Computed values

V8W5 (R-3m), neutral V vacancy (14-fold site), 52-atom cell, V-rich by DFT-HSE06 (remark: doubtful: it includes the strain energy of another functional's geometry) => formation energy 3.2 eV
stishovite (silicon(IV) oxide) (P42/mnm, No. 136), Se-for-Si substitution, 25% Se by HISS => calculated widest gap near the Fermi level 3.692 eV, calculated gap between filled and empty levels 3.692 eV; vs measured: undoped SiO2 (P42/mnm): optical gap 8.75 eV (single crystal, 290 K, optical absorption threshold)